Calculated properties

Calculations on rhombohedral InB₃N₂As₂ (R3m) (on the lattice of GaB3N2As2) with GFN1-xTB (tight binding) (remark: doubtful: so small a gap may close between the k-points) yield a computed electronic band gap of 0.10 eV.
With DFT (PBEsol), we obtain for triclinic potassium tetrasilicate (K₂Si₄O₉) (P1̄) (-2.4% uniaxial strain along [100], other dimensions held) a computed min. direct gap of 4.689 eV.
Calculations on rhombohedral scandium aluminate (ScAlO₃) (R3c) (+3% biaxial strain in the (0001) plane) with DFT (PBE) yield a cell parameter a of 5.265 Å, a c of 13.05 Å, a density of 3.814 g/cc, an average nearest-neighbor distance ⟨dNN⟩ of 1.963 Å, a d_min(Sc–first shell) of 2.119 Å and a largest Sc–ligand distance in the first coordination shell of 2.232 Å. Experimentally, unstrained ScAlO3 (perovskite, Pnma) has a density of 4.28 g/cm³.
Calculations on trigonal GaYBi₂ (P3m1) with DFT (PBE) yield a volume of 39.4 A^3/atom.
With HSEsol, we obtain for TaPbS2 (P63/mmc) a computed electronic band gap of 0.00 eV. Experiment gives TaPbS2 (P63/mmc) a band gap of 0 eV (a metal, no gap).
With DFT (PBE), we obtain for orthorhombic VNBr (Cmmm) (on the lattice of NbNBr) a density of states N(E) averaged over approximately EF ± 0.2 eV of 0.463 states/eV per atom, a degree of spin polarisation around EF of 66.30 % and a maximum local spin moment of 1.277 Bohr magnetons.
With r2SCAN meta-GGA, we obtain for CaF2-type platinum dialuminide an enthalpy of formation of -0.98 eV atom⁻¹. Measurements on it find a formation enthalpy of -252 kJ/mol (quoted from the de Boer and Pretorius compilations).
With LAK, we obtain for cubic tantalum carbide (+0.75% uniaxial strain along [111]) (remark: doubtful: it includes the strain energy of another functional's geometry) a total energy per atom referenced to zero strain of -1.697 meV atom⁻¹.
With r2SCAN+rVV10, we obtain for orthorhombic SrCaZr₂O₆ (Imm2) (remark: doubtful: it includes the strain energy of another functional's geometry) an enthalpy of formation of -3.68 eV atom⁻¹.
Calculations on an isolated sheet of HfSnS₂Se₂ (-3% uniaxial strain in its plane, at right angles to a shortest lattice vector) with r2SCAN meta-GGA (remark: doubtful) yield a work function φ of 6.14 eV.
With PET-OMat-S (machine-learned potential), we obtain for cubic ScAl (Fd3̄m) a volume of 19.6 A^3/atom.
Calculations on an isolated sheet of tin diselenide (SnSe₂) with RPBE yield a computed electronic band gap of 0.87 eV.
Calculations on SnSTe (P3m1) with PBE+D3(BJ) yield a cell parameter a of 3.884 Å, a c of 23.93 Å, a density of 5.915 g/cc, an average nearest-neighbor distance ⟨dNN⟩ of 2.769 Å, a d_min(Te–first shell) of 2.916 Å and a largest Te–ligand distance in the first coordination shell of 2.943 Å.
With DFT-LDA, we obtain for zinc-blende FeN (F-43m) (+1% biaxial strain in the (001) plane) a density of states N(E) averaged over approximately EF ± 0.2 eV of 0.642 states/eV per atom, an average Fermi velocity of 3.708 10⁵ m/s, a total energy per atom referenced to zero strain of 1.337 meV atom⁻¹ and an average in-plane normal stress (+ tensile, − compressive) of 2.434 GPa.
Calculations on tetragonal ZnCdPb₂O₄ (P4mm) with HSE06 hybrid DFT yield a computed min. direct gap of 2.555 eV.
Calculations on rhombohedral perovskite cesium germanium trichloride (+1.5% uniaxial strain along [1-100], other dimensions held) with GW (G0W0@LDA) yield a computed min. direct gap of 3.837 eV.